[PBE+D3(BJ)] molybdenum rhenium sulfide (MoReS4) (#187): atomic volume = 17.0 Å^3/atom
[rigid-ion Morse (force field)] sillimanite (Al2SiO5) (Pnma), -3% biaxial strain in the (100) plane: atomic volume = 9.8 Å^3/atom [experiment: unstrained Al2SiO5 (Pnma): volume = 10.37 Å³/atom (diffraction)]
[DFT (PBE)] Ge3C (#156): atomic volume = 17.8 Å^3/atom
[DFT (PBE)] Ta (#229): atomic volume = 18.3 Å^3/atom [experiment: volume = 18.06 Å³/atom (diffraction)]
[DFT (PBEsol)] lithium chromium oxide (LiCr3O8) (#58), [001] axis strained uniaxially by -1% (remark: not the ground state): atomic volume = 11.5 Å^3/atom
[DFT (PBEsol)] Sr2PtO2S2 (I4/mmm): atomic volume = 17.6 Å^3/atom
[DFT-LDA] intermetallic PtCdPb (#74): atomic volume = 20.7 Å^3/atom
[DFT-LDA] YIr2Si2 (I4/mmm), at 3 GPa: atomic volume = 15.6 Å^3/atom [experiment: YIr2Si2 (P4/nmm) at ambient pressure: volume = 16.12 Å³/atom (293 K, diffraction)]
[vdW-DF-cx+U] tin chloride (SnCl2) (#164): atomic volume = 29.9 Å^3/atom [experiment: SnCl2 (Pnma): volume = 26.49 Å³/atom (diffraction)]
[DFT (PBEsol)] lithium titanium tungsten oxide (LiTiWO5) (#38), [001] axis strained uniaxially by +1.5%: atomic volume = 11.7 Å^3/atom
[DFT (PBE)] Tm4Tb2Ni2Ga (Immm): atomic volume = 23.9 Å^3/atom
[PET-OMAD-S (machine-learned potential)] ordered Mg0.5Zn0.5Te (#160): atomic volume = 30.6 Å^3/atom